Simulation summary

tetragonal ClO3ScSr2 [P4/nmm]
functional: DFT-PBEsol
elastic Debye temperature: 422.6 K

rhombohedral Al2AuNi [R3m]
functional: DFT-PBEsol
elastic Debye temperature: 288.7 K

tetragonal AlNaTe4Zn2 [I-42m]
functional: DFT-PBEsol
elastic Debye temperature: 167.9 K

rhombohedral BaLi4P2 [R-3m]
functional: DFT-PBEsol
elastic Debye temperature: 417.5 K

orthorhombic O4ScW [Cmmm]
functional: DFT-PBEsol
elastic Debye temperature: 522.2 K

tetragonal C2FeMnY4Zn2 [I4/mmm]
functional: PET-OMat-S (machine-learned potential)
elastic Debye temperature: 399.3 K

tetragonal NiPtRhW [I-4m2]
functional: DFT-PBEsol
elastic Debye temperature: 407.2 K

monoclinic As3Mg2PSi2 [C2]
functional: DFT-PBEsol
elastic Debye temperature: 343.3 K

tetragonal O4SiSr2 [I4/mmm]
functional: DFT-PBEsol
elastic Debye temperature: 579.1 K

C54 Al2Ru
functional: PET-OMAD-S (machine-learned potential)
elastic Debye temperature: 541.5 K
experimental value: Debye temperature = 520 K (orthorhombic TiSi2 type, ceramic, from elastic constants, ultrasonic pulse echo)

trigonal Cd3S4Te2Zn3 [P3m1]
functional: DFT-PBEsol
elastic Debye temperature: 232.9 K

rhombohedral Co4Sb4Se3Te [R3]
functional: DFT-PBEsol
elastic Debye temperature: 393.0 K

monoclinic Co2NiPdZr2 [C2/m]
functional: DFT-PBEsol
elastic Debye temperature: 431.1 K

Ca2HfTaSb4 [P2/m]
functional: HSEsol
elastic Debye temperature: 253.2 K

cubic MoRuTi2 [Fm-3m]
functional: DFT-PBEsol
elastic Debye temperature: 405.4 K

tetragonal AcAgOTe [P4/nmm]
functional: DFT-PBEsol
elastic Debye temperature: 221.4 K

rhombohedral Cd3Mg2S3Se2 [R3m]
functional: DFT-PBEsol
elastic Debye temperature: 226.2 K

monoclinic SrTe4Y2 [P2/m]
functional: GAM
elastic Debye temperature: 186.7 K

orthorhombic GaLiSSe [I212121]
functional: PET-OMAD-S+D3(BJ) (machine-learned potential)
elastic Debye temperature: 261.1 K

trigonal CsF6LiZr [P312]
functional: DFT-PBEsol
elastic Debye temperature: 214.8 K

MgBeSn2P4 [I-4]
functional: DFT-PBEsol
elastic Debye temperature: 364.9 K

rhombohedral N4Sn2Zr [R3m]
functional: DFT-PBEsol
elastic Debye temperature: 486.9 K

orthorhombic C4HfMo2Ta [Cmmm]
functional: DFT-PBEsol
elastic Debye temperature: 628.7 K

HgZn2S3 [R3m]
functional: DFT-PBEsol
elastic Debye temperature: 257.4 K

tetragonal AgAlCaMgS4 [I-4]
functional: PET-OMAD-S+D3(BJ) (machine-learned potential)
elastic Debye temperature: 217.4 K

TaNiAl2 [P4/mmm]
functional: DFT-PBEsol
elastic Debye temperature: 435.2 K

GeHfO3 [P21/m]
functional: DFT-PBEsol
elastic Debye temperature: 365.8 K

hexagonal CdO [P63/mmc]
functional: PET-OMAD-S (machine-learned potential)
elastic Debye temperature: 247.6 K
experimental value: CdO (cubic, Fm-3m): Debye temperature = 415 K

tetragonal CuNb2Ru [P4/mmm]
functional: HISS
elastic Debye temperature: 337.4 K

cubic IrMo2Ti [F-43m]
functional: DFT-PBEsol
elastic Debye temperature: 402.6 K

Zn4Se2STe [I-42m]
functional: MACE-MPA-0+D3(BJ) (machine-learned potential)
elastic Debye temperature: 260.4 K

Ce2Fe3CoP4 [C222]
functional: MACE-MPA-0 (machine-learned potential)
elastic Debye temperature: 438.1 K